Simulation summary

* strontium iridium silicide (SrIrSi) in P4/nmm, #129: MACE-MPA-0 (machine-learned potential) (remark: doubtful: it relaxed to a cell whose proportions differ from the given one's by over 8%; without LO-TO splitting) highest optical phonon frequency at Γ 314 cm⁻¹
* Al3AsIn4Sb6 in R3m, #160: PET-OMAD-S (machine-learned potential) (remark: without LO-TO splitting) highest optical phonon frequency at Γ 316 cm⁻¹
* chalcopyrite CuGaSe2 in I-42d, #122, external pressure of 1 GPa: PBEsol (remark: without LO-TO splitting) highest optical phonon frequency at Γ 249 cm⁻¹ [expt.: CuGaSe2 (I-42d) at ambient pressure: highest zone-centre phonon 257 cm⁻¹ (polarised infrared reflectivity)]
* RhPdZnAl intermetallic in P4mm, #99, +3% [110] uniaxial strain: PBEsol (remark: without LO-TO splitting) highest optical phonon frequency at Γ 325 cm⁻¹
* TaRuCoCu intermetallic in F-43m, #216: PBEsol (remark: without LO-TO splitting) highest optical phonon frequency at Γ 215 cm⁻¹
* SrAgSi3 in I4mm, +2.4% biaxial strain in the (110) plane: r2SCAN (remark: without LO-TO splitting) highest optical phonon frequency at Γ 341 cm⁻¹
* chromium gallium sulfide (CrGa2S4) in P-3m1, #164: r2SCAN+rVV10 (remark: without LO-TO splitting) highest optical phonon frequency at Γ 379 cm⁻¹
* Cd3Hg3S4Te2 in P3m1: r2SCAN (remark: without LO-TO splitting) highest optical phonon frequency at Γ 277 cm⁻¹
* LiCdPTe4 in I-4, -0.8% uniaxial strain along [110]: HSE06 (remark: without LO-TO splitting) highest optical phonon frequency at Γ 374 cm⁻¹
* MgScGa2 intermetallic in P4/mmm, #123: HISS (remark: without LO-TO splitting) highest optical phonon frequency at Γ 313 cm⁻¹
* stannite Cu2HgSnTe4, +1.5% (001) biaxial strain: PBEsol (remark: without LO-TO splitting) highest optical phonon frequency at Γ 181 cm⁻¹
* F2HfO6P2 in P-3m1, #164: HSE06+D3 (remark: without LO-TO splitting) highest optical phonon frequency at Γ 1179 cm⁻¹